Simulation summary

## CsBiF6 (R-3), (11-20) surface, 4.0 Å film
SevenNet-l3i5 (machine-learned potential) results
remark: doubtful
surface energy per unit area: 0.1 J/m²

## titanium monohydride (TiH) (Fm-3m, cubic), hafnium incorporated on the titanium sublattice, sublattice concentration 1/16
LDA results
near-Fermi-level density of states (DOS, window half-width ≈ 0.4 eV): 0.885 states/eV per atom

## NbWS3Te (P3m1, trigonal), bismuth incorporated on the tellurium sublattice, at a (0001) biaxial strain of +0.8% (ordered structure's axes), site fraction 1/4
rev-vdW-DF2 results
substitution energy: 1.3 eV

## zinc-blende InP (F-43m), (110) surface, 6.2 Å film
HSEsol results
calculated smallest direct gap: 1.690 eV
measured: bulk InP (F-43m): band gap 1.35 eV (300 K)

## cubic tantalum carbide, (110) surface, 7.9-Å-thick slab
vdW-DF-C09 results
electron work function: 3.9 eV
measured: TaC (Fm-3m): work function 3.93 eV (298 K)

## A15 niobium-tin (Pm-3n, cubic), neutral niobium antisite on the tin site, 32-atom simulation cell
r²SCAN results
remark: doubtful: the average over energy may be far from the value at the Fermi level itself, and can even change the other way
near-Fermi-level density of states (DOS, window half-width ≈ 0.4 eV): 0.938 states/eV per atom

## bismuth tellurochloride (BiTeCl) (P63mc, hexagonal), at a (0001) biaxial strain of +1.6%, indices referred to the ordered structure's axes
PBE+D3(BJ) results
lattice constant a: 4.310 Å
lattice constant c: 12.23 Å
measured: BiTeCl (hexagonal layered low-pressure phase, P63mc): a = 4.245, c = 12.399 Å (single crystal, single-crystal XRD)

## Hf2ZrS6 (C2/m, monoclinic)
PET-OMAD-S+D3(BJ) (machine-learned potential) results
remark: without LO-TO splitting
highest-frequency Γ mode without LO–TO splitting: 336 cm⁻¹

## LiIrGa2, (110) film, about 8 Å thick, with Cd for the outermost Li
GGA-PBEsol results
near-Fermi-level density of states (DOS, window half-width ≈ 0.2 eV): 0.423 states/eV per atom

## W2MoO9 (Cmmm, orthorhombic)
GGA-PBEsol results
formation enthalpy: -2.1 eV per atom

## Al2PAs (R3m)
revTPSS results
directionally averaged hole effective mass (harmonic mean): 0.299 mₑ

## vanadium dioxide(R), (100) surface, 11.5-Å-thick slab
GGA-PBE results
electron work function: 5.8 eV
measured: VO2 (P21/c): work function 4.81 eV